DFT-PBEsol gives V5Se2S2 in C2/m (+1.2% biaxial strain in the (001) plane) an average volume per atom of 14.6 Å³ per atom.
PET-MAD-S 1.6+D3(BJ) (machine-learned potential) predicts that gallium vanadate (GaVO4) in P1 has an average volume per atom of 11.6 Å³ per atom.
PET-OMat-S (machine-learned potential) gives Zn2LaAuTe4 in P2/m an average volume per atom of 28.1 Å³ per atom.
DFT-PBEsol predicts that Sc4RuAu2Ga in R-3m has an average volume per atom of 18.0 Å³ per atom.
DFT (LDA) gives B11 TiAu in P4/nmm (-0.8% uniaxial strain along [001]) an average volume per atom of 16.0 Å³ per atom. In the lab, unstrained TiAu (Pm-3m) shows a volume of 17.23 Å³/atom (diffraction).
DFT-r2SCAN gives Ag8Cu in C2/m (+1.5% biaxial strain in the (100) plane) an average volume per atom of 17.0 Å³ per atom.
PET-OMAD-S (machine-learned potential) predicts that Sn3SiC in Ima2 has an average volume per atom of 20.2 Å³ per atom.
PET-OMAD-S (machine-learned potential) predicts that AuCuSnTe3 in P21/m has an average volume per atom of 25.1 Å³ per atom.
PET-OMAD-S (machine-learned potential) predicts that CuIn6Sb2 in P-62m (P-62m order with 42% unlike pairs) has an average volume per atom of 25.2 Å³ per atom.
DFT-HSE06 predicts that Ta6MoW4Ru in Imm2 has an average volume per atom of 16.5 Å³ per atom.
PET-OMat-S (machine-learned potential) predicts that zinc metasilicate (ZnSiO3) in Ibam (+2% uniaxial strain along [001]) has an average volume per atom of 14.4 Å³ per atom. As measured, unstrained ZnSiO3 (C2/c) has a volume of 11.05 Å³/atom (diffraction).
MACE-MPA-0 (machine-learned potential) gives Ta2CrZn in P4/mmm an average volume per atom of 15.3 Å³ per atom.
MACE-MPA-0 (machine-learned potential) predicts that Ti2NbCoSi4 in Pmmm (remark: doubtful: it relaxed to a cell whose proportions differ from the given one's by over 8%) has an average volume per atom of 14.3 Å³ per atom.
DFT-r2SCAN predicts that Sc8ZrN6 in R-3 has an average volume per atom of 14.2 Å³ per atom.
MACE-MPA-0 (machine-learned potential) gives NbZrW2C4 in Imma (Imma order with 62% unlike pairs) an average volume per atom of 11.3 Å³ per atom.
DFT-PBEsol gives ZrTa3Pt2Ge4 in Cm (-0.5% uniaxial strain along [001]) an average volume per atom of 16.6 Å³ per atom.
DFT-r2SCAN gives copper vanadium selenide (Cu3VSe4) in Imm2 an average volume per atom of 20.9 Å³ per atom.
DFT-PBEsol gives In4Al3N7 in R3m an average volume per atom of 10.7 Å³ per atom.
DFT-PBEsol predicts that HfPtGe in Pnma (+1.5% biaxial strain in the (010) plane) has an average volume per atom of 16.8 Å³ per atom.
MEAM (force field) predicts that L12 CoPt3 (-1% biaxial strain in the (110) plane) has an average volume per atom of 14.2 Å³ per atom. Measurements on unstrained CoPt3 (Pm-3m) find a volume of 14.06 Å³/atom (diffraction).
DFT-r2SCAN gives MnAl2Pb in P63/mmc (remark: doubtful) an average volume per atom of 19.7 Å³ per atom.
DFT-PBEsol predicts that CsO2Cl in Cmcm (+3% biaxial strain in the (100) plane) has an average volume per atom of 23.4 Å³ per atom.
DFT-r2SCAN predicts that PbGeAs2 in I-42d has an average volume per atom of 26.5 Å³ per atom.
PET-OMat-S+D3(BJ) (machine-learned potential) predicts that C4H5N3O5 in P-1 (at 2 GPa) has an average volume per atom of 8.6 Å³ per atom. In experiments on C4H5N3O5 (P-1) at ambient pressure, the volume is 9.84 Å³/atom (170 K, diffraction).